Calculated properties

orthorhombic nickel germanide | PET-MAD-S 1.6 (machine-learned potential) | volume 13 Å³/atom; vs expt.: volume 13.40 Å³/atom (diffraction)
RuZrTiN3 [P3m1, #156] | PET-OMat-S (machine-learned potential) | volume 10 Å³/atom
zinc-blende gallium phosphide [F-43m, #216] | PBEsol+D3(BJ) | volume 20 Å³/atom; vs expt.: volume 20.24 Å³/atom (diffraction)
zirconium titanate [P-4m2, #115] | rigid-ion Morse (force field) | volume 11 Å³/atom
gold [I4/mmm, #139] | PET-OMat-S (machine-learned potential) (remark: doubtful: it relaxed to a cell whose proportions differ from the given one's by over 8%) | volume 18 Å³/atom; vs expt.: Au (Fm-3m): volume 16.96 Å³/atom (diffraction)
hexagonal magnesium diboride, [1-100] axis strained uniaxially by +4.5% | DFT-r2SCAN | volume 10 Å³/atom; vs expt.: unstrained MgB2 (P6/mmm): volume 9.68 Å³/atom (diffraction)
YSc2InN4 [I-4m2, #119], +0.75% (001) biaxial strain | optB88-vdW | volume 13 Å³/atom
Na4PtO4 [I4/m, #87] | DFT-PBE | volume 14 Å³/atom